RPBE predicts that YF3 [R-3c] (remark: doubtful) has a ΔE relative to Pm3̄m of 0.08 meV/atom.
MACE-MPA-0 (machine-learned potential) predicts that SrGeN₂ [P4/nmm] has a lowest zone-centre optic mode frequency (negative when imaginary) of 97.14 cm-1.
WC predicts that ordered AlTa₀.₅Nb₀.₅O₄ [Cm] (under biaxial strain of -0.75% in the (001) plane) has an average volume per atom of 11.7 A^3/atom.
MACE-MPA-0 (machine-learned potential) gives Fe₂Mn [C2/m] an E_form of 0.05 eV per atom.
GGA-PBE predicts that AlGa₅P₅As [Cm] (at 1.5 GPa) has a calculated lowest direct band-gap energy E_dir of 0.981 eV.
GGA-PBEsol predicts that AlYO₃ [Imma] (uniaxial [001] strain of -0.75%) (remark: doubtful) has a hole effective mass mh* harmonically averaged over directions of 1.001 mₑ.
GGA-PBE gives Si2GeSn [R3m] (+1% uniaxial strain along [0001]) a D(E) averaged from about 0.2 eV below to about 0.2 eV above EF of 0.068 states/eV per atom.
SevenNet-l3i5 (machine-learned potential) gives Li₂O [Fm3̄m] (under biaxial strain of +1.2% in the (001) plane) an average volume per atom of 8.6 A^3/atom. In the lab, unstrained Li2O (Fm-3m) shows a volume of 8.22 Å³/atom (diffraction).